Simulation summary

crystal & space group & system & theory & remark & result & lab value \\
\hline
AsPPbZn2 & P4mm, tetragonal & - & DFT (PBE) & doubtful: the gap is so narrow that the bands may be crossed or inverted & computed direct band gap 0.582 eV & - \\
thallium monoselenide (TlSe) & Fm-3m, cubic & - & PET-OMAD-S (machine-learned potential) & - & cell volume per atom 26 Å³ per atom & TlSe (I4/mcm): volume = 28.02 Å³/atom (diffraction) \\
Ag3Au2Cu3 & P4mm, tetragonal & - & PW91 & - & computed E_gap 0.0 eV & - \\
Ca2O6RuTi & I4/m, tetragonal & lattice parameters set to Sr2TiRuO6 values & hybrid DFT (HSE06) & - & computed E_gap 0.0 eV & - \\
ordered LiTa0.5Nb0.5O3 & R3, rhombohedral & (0001) biaxial strain, ε = +0.8% & DFT (LDA) & - & hole effective mass (harmonic mean over directions) 2.598 m₀; E_strain 0.774 meV per atom; direction-averaged in-plane stress σ_ip (positive for tension) 1.940 GPa & - \\
BeO3Zn2 & Imm2, orthorhombic & - & DFT (PBE) & - & computed E_gap 1.7 eV & - \\
rock-salt zirconium mononitride & Fm-3m, cubic & - & LAK & - & DOS at the Fermi level 0.341 states/eV per atom; average band velocity magnitude at E_F 10.17 10⁵ m/s & - \\
GaGeHSr & P3m1, trigonal & - & DFT (PBEsol) & - & lowest optical phonon frequency at Γ (imaginary shown as negative) 117.6 cm⁻¹ & - \\
BiF5Li2 & I4/m, tetragonal & - & AM05 & - & formation energy per atom -2.6 eV per atom & - \\
ordered In0.5Ga0.5S & P-6m2, hexagonal & (0001) biaxial strain, ε = +1.5% & HSE06@PBE & - & computed E_gap 1.5 eV & - \\
Bi4INO4 & C2/m, monoclinic & - & DFT (PBEsol) & - & cell volume per atom 18 Å³ per atom & - \\
rock-salt lead(II) selenide & - & - & DFT (LDA) & - & cell volume per atom 27 Å³ per atom & volume = 28.71 Å³/atom (diffraction) \\